DFT results

Task: estimate the DFT-PBEsol result for GeIr2Sn [Pbcm, orthorhombic] (2/2 superlattice).
Answer: volume per atom 17.3 Å³/atom

Task: estimate the SevenNet-0 (machine-learned potential) result for TaMo4 [I4/m].
Answer: volume per atom 16.4 Å³/atom

Task: estimate the PET-OMat-S (machine-learned potential) result for HfTiGe [P4/nbm] (2 + 2 superlattice).
Answer: volume per atom 18.0 Å³/atom

Task: estimate the PET-MAD-S 1.6 (machine-learned potential) result for Ag2ScInS4 [P2221] (2 + 2 superlattice).
Answer: volume per atom 24.4 Å³/atom

Task: estimate the SG4 result for CdMgTe2 [P-6m2, hexagonal] (4/4 superlattice).
Answer: volume per atom 26.4 Å³/atom

Task: estimate the DFT-r2SCAN result for Au2CaSrZn2 [P2_1/c, monoclinic] (2/2 superlattice).
Answer: volume per atom 22.4 Å³/atom

Task: estimate the AM05 result for cubic inverse perovskite Ca3OSi.
Answer: volume per atom 20.4 Å³/atom
In experiments on Ca3OSi (Pnma), the volume is 20.98 Å³/atom (diffraction).

Q: What does DFT-r2SCAN give for Cr2TiTe2Se2 [Cm] (1 + 1 superlattice)?
A: The volume per atom is 22.9 Å³/atom.

Task: estimate the MS-PBEl result for AgMoNbRu4Ti [P4/mmm, tetragonal] (1/1 superlattice).
Answer: volume per atom 15.1 Å³/atom

Task: estimate the DFT-PBEsol result for CuRuAl2 [P4/mmm] (3 + 3 superlattice).
Answer: volume per atom 13.1 Å³/atom

Q: What does DFT (LDA) give for cubic perovskite yttrium orthoaluminate?
A: The volume per atom is 9.7 Å³/atom.
When YAlO3 (P63/mmc) is measured, the volume is 12.34 Å³/atom (diffraction).

Task: estimate the PET-OMat-S (machine-learned potential) result for Ge5Pb [P2_1/m, monoclinic].
Answer: volume per atom 27.0 Å³/atom

Q: What does DFT-PBEsol give for GeNi2SiZr [P4/mmm, tetragonal] (2/2 superlattice)?
A: The volume per atom is 13.9 Å³/atom.

Task: estimate the DFT-PBEsol result for Sr2La2LiCuS2Te4 [C2/m] (2 + 2 superlattice).
Answer: volume per atom 27.6 Å³/atom

Task: estimate the MS-PBEl result for Cr2Ta [Fd-3m, cubic].
Answer: volume per atom 13.5 Å³/atom
In the lab, Cr2Ta (P63/mmc) shows a volume of 14.11 Å³/atom (diffraction).

Q: What does DFT-PBEsol give for FeNiPtV [P4/mmm, tetragonal] (2/2 superlattice) (remark: doubtful)?
A: The volume per atom is 12.3 Å³/atom.